DFT results

Crystal	Symmetry	Case	Method	Remark	Maximum zone-center phonon frequency (no LO-TO splitting) [cm⁻¹]	lab value
LiScC	F4̄3m	-1% axial strain in the [111] direction	PBEsol	without LO-TO splitting	527	-
ZrMo₂C	P6₃/mmc	-	PBEsol	without LO-TO splitting	637	-
ScVO4	P2/c	-	r2SCAN	without LO-TO splitting	864	ScVO4 (I41/a): highest zone-centre phonon = 826.1 cm⁻¹ (powder, Raman)
germanium diphosphide	Pa3̄	P = 16 GPa	HSE06	without LO-TO splitting	543	-
KRb₂Cu₃P₂	R3̄m	-	PET-OMAD-S (machine-learned potential)	without LO-TO splitting	366	-
La₃SnO	Pm3̄m	-	AM05	without LO-TO splitting	360	-
RbSr₂TaO₅	Immm	-	SevenNet-l3i5 (machine-learned potential)	without LO-TO splitting	673	-
LaCu₂Zn₂B	P4/mmm	-	MACE-MPA-0 (machine-learned potential)	without LO-TO splitting	423	-
K₂HfBrI₅	I4mm	-	PBEsol	without LO-TO splitting	197	-
Pd₃In₂	I4/mmm	-	PBEsol	without LO-TO splitting	173	-
PtAu₃	C2/m	+1.2% (001) biaxial strain	r2SCAN	without LO-TO splitting	156	-
In₂Al₃As₃P₂	Imm2	-	PBEsol	without LO-TO splitting	409	-
HfV₂S₄Se₂	P3̄m1	-	HSE06+D3(BJ)	without LO-TO splitting	392	-
ScGaWO₆	P3̄1c	in the unit cell of ScInWO₆	PBEsol	without LO-TO splitting	732	-
Pb₃CdSTe₃	Amm2	-	r2SCAN	without LO-TO splitting	196	-
Sn4SSeTe2	R3m	-	PBEsol	without LO-TO splitting	190	-
Hf₃SSe₂Te₃	P3m1	-1.5% (0001) biaxial strain	r2SCAN+D3(BJ)	without LO-TO splitting	291	-
BaAgInGa₂	Imm2	-	PBEsol	without LO-TO splitting	175	-
Au3Hg2	I4/mmm	-	r2SCAN	without LO-TO splitting	113	-
IrAgCu₂	P4/mmm	P = 10 GPa	LDA	without LO-TO splitting	281	-
Mg₃Sc₄Ti	P4/mmm	-	PBEsol	without LO-TO splitting	263	-
CaMg2P2O8	P-3	on the lattice of SrMg2P2O8	PBEsol	without LO-TO splitting	1137	-
SnSi₇C₈	P4̄m2	-	PBEsol	without LO-TO splitting	914	-
CsNaLiTaS4	I-4	-	r2SCAN	without LO-TO splitting	437	-
Ag₂HgSnSTe₃	Cm	P = 6 GPa	PET-OMat-S (machine-learned potential)	without LO-TO splitting	328	-
ScHfIr₂	Cmmm	-	PBEsol	without LO-TO splitting	271	-
Ti2FeIr2PdAl2	P-4m2	-	PBEsol	without LO-TO splitting	356	-
MgCdSe₂	P2₁/m	-	r2SCAN	without LO-TO splitting	309	-
Ba₃HfZrTiO₉	P3m1	-1% (0001) biaxial strain	PET-OMat-S+D3(BJ) (machine-learned potential)	without LO-TO splitting	792	-
CuAu-ordered GaAlAs2	P-4m2	-2.25% biaxial strain in the (100) plane	r2SCAN	without LO-TO splitting	386	-
Sc4Nb3Se	Cmmm	-	r2SCAN	without LO-TO splitting	295	-
Cd₃ZnS₂Se₂	P3m1	-	PBEsol	without LO-TO splitting	296	-